compound; symmetry; case; theory; remark; result; lab value
CrNi3; Pmmm; +1.5% (001) biaxial strain, out-of-plane dimension fixed; GGA-PBEsol; doubtful: the cells may be in different spin or electronic states, so their differences needn't come from the stated change; density of electronic states g(E) within roughly 0.2 eV on either side of the Fermi level 1.348 states/eV per atom; -
hexagonal lanthanum oxysulfide; -; (0001) biaxial strain, ε = +1.5%; B3PW91; -; computed Eg 4.53 eV; -
lithium gallium nitride; Ia-3; (110) biaxial strain, ε = -2%; PET-OMat-S (machine-learned potential); -; "elastic strain energy 5.866 meV atom⁻¹; mean in-plane stress (negative in compression) -5.161 GPa"; -
Au2CuSn; P4/mmm; -; GGA-PBEsol; -; lowest zone-centre optic mode frequency (negative when imaginary) 23.42 cm⁻¹; -
NbRh8; I4/mmm; -; rSCAN; -; density of electronic states g(E) within roughly 0.2 eV on either side of the Fermi level 1.069 states/eV per atom; -
NaIn2Br3; Immm; Imm2-type ordering; CAM-B3LYP; -; computed Eg 4.89 eV; -
dimanganese boride; Fddd; +3% (100) biaxial strain, out-of-plane dimension fixed; r²SCAN; -; computed Eg 0.00 eV; unstrained Mn2B (phase not stated): band gap 0 eV (a metal, no gap)
ZrPt2Ge3; I4/mmm; -; r²SCAN; -; computed Eg 0.00 eV; -
Ga7P2Bi2Sb3; R3m; at 4 gigapascals; r²SCAN; -; computed Eg 0.00 eV; -
C4H7I2NTe2; Cc; +2.4% uniaxial strain along [001]; LDA; -; computed Eg 1.74 eV; -
VSeTe; P-3m1; fixed MoSeTe cell; PBEsol+DMFT; -; computed Eg 0.00 eV; -
W2IrRh3Al2; Cmcm; -; AM05; doubtful: it includes the strain energy of another functional's geometry; ΔHf -0.62 eV per atom; -
CaNiSi2; P63/mmc; +1% strain applied along the [0001] axis; r²SCAN; -; computed Eg 0.00 eV; -
Ba2Ga3Al4Ge; P-4m2; -; HSE; -; lowest zone-centre optic mode frequency (negative when imaginary) 55.21 cm⁻¹; -
indium bismuthide; P4/nmm; (100) biaxial strain, ε = +1.5%; MACE-MPA-0 (machine-learned potential); -; volume 32.3 Å³/atom; unstrained InBi (P4/nmm): volume 29.88 Å³/atom (diffraction)
PdCu; P4/mmm; on the lattice of AuCu; mBEEF; -; "density of electronic states g(E) within roughly 0.2 eV on either side of the Fermi level 0.569 states/eV per atom; mean magnitude of the group velocity on the Fermi surface 5.504 10⁵ m/s"; -